Simulation summary

compound & space group & system & functional & computed energy gap [eV] & observed \\
\hline
triclinic ordered CaC$_2$N$_2$Se$_{1.5}$S$_{0.5}$ & P1 & - & hybrid DFT (HSE06) & 4.13 & - \\
monoclinic Pd-Cu compound PdCu$_2$ & C2/m & external pressure of 8 GPa & hybrid DFT (HSE06) & 0.00 & - \\
tetragonal Y-La-Ru-Sn compound YLaRu$_2$Sn$_2$ & P4mm & at the lattice parameters of CaLaRu$_2$Sn$_2$ & hybrid DFT (HSE06) & 0.00 & - \\
MnNb & Pm-3m & - & r2SCAN+SOC & 0.00 & - \\
Fr2CsH3 & I4/mmm & on the lattice of Fr2RbH3 & DD-r2SCANH & 4.09 & - \\
orthorhombic actinium lutetium telluride AcLuTe$_3$ & Cmcm & - & DSH+SOC & 0.65 & - \\
tetragonal hafnium germanide Hf$_2$Ge & I4/mcm & uniaxial strain ∥ [110]: +0.5% & r2SCAN+SOC & 0.00 & unstrained Hf2Ge (I4/mcm): band gap = 0 eV (metallic, no gap) \\
HfSn2Se6 & C2/m & - & HSE06+D3(BJ) & 0.78 & - \\